Simulation summary

B2As (C2/m) was studied in r2SCAN, where its E_form equals -0.15 eV per atom.

Within r2SCAN, AgGdSb2 (P4/nmm) is found to have a magnetic moment per atom of 0.00 μB per atom.

Within r2SCAN, As2S3 (P4132) is found to have a cell volume per atom of 43.6 Å³ per atom. In experiments on As2S3 (P21/c), the volume is 23.38 Å³/atom (diffraction).

Ca3CdPb2 (Cmmm) (spin-restricted) was studied in r2SCAN, where its cell volume per atom equals 29.1 Å³ per atom.

Within r2SCAN, CaH3N (I4_1md) is found to have a mass density of 1.54 g/cm3 and an atomisation energy per atom of 3.41 eV per atom.

Sb2S3 (R-3m) was studied in r2SCAN+rVV10, where its E_form equals -0.24 eV per atom. Experimentally, Sb2S3 (Pnma) has a formation enthalpy of -36 kcal/mol (298 K).

Within PBE, LiRh (P-6m2) is found to have a magnetic moment per atom of 0.00 μB per atom.

Within r2SCAN, P2Sn2Sr (R-3m) is found to have a magnetic moment per atom of 0.00 μB per atom.